Simulation summary

Within rVV10, PtSnSeS2 (space group C2/m) (-2.25% biaxial strain in the (010) plane) (remark: without LO-TO splitting) is found to have a maximum zone-center phonon frequency (no LO-TO splitting) of 354 cm^-1.

Within r²SCAN, Mg5Se4Te (space group R3m) (remark: without LO-TO splitting) is found to have a maximum zone-center phonon frequency (no LO-TO splitting) of 332 cm^-1.

TeSe2 (space group C2, No. 5) (-1% [010] uniaxial strain) was studied in r2SCAN+D3(BJ) (remark: without LO-TO splitting), where its maximum zone-center phonon frequency (no LO-TO splitting) equals 199 cm^-1.

Pb2ZrCGe2 (space group I-4m2, No. 119) was studied in HSE (remark: without LO-TO splitting), where its maximum zone-center phonon frequency (no LO-TO splitting) equals 534 cm^-1.

Mg5Se2Te3 (space group I-4m2, No. 119) (-0.8% [001] uniaxial strain) was studied in GGA-PBEsol (remark: without LO-TO splitting), where its maximum zone-center phonon frequency (no LO-TO splitting) equals 295 cm^-1.

Within GGA-PBEsol, Sr2Ba2As2O (space group I4/mmm, No. 139) (remark: without LO-TO splitting) is found to have a maximum zone-center phonon frequency (no LO-TO splitting) of 317 cm^-1.

chalcopyrite InLiS2 was studied in PET-OMat-S+D3(BJ) (machine-learned potential) (remark: without LO-TO splitting), where its maximum zone-center phonon frequency (no LO-TO splitting) equals 402 cm^-1. In experiments on InLiS2 (Pna21), the highest zone-centre phonon is 400 cm⁻¹ (at room temperature, by infrared reflectivity, on a single crystal).

Within r²SCAN, Sn2Se (space group P63/mmc) (remark: without LO-TO splitting) is found to have a maximum zone-center phonon frequency (no LO-TO splitting) of 139 cm^-1.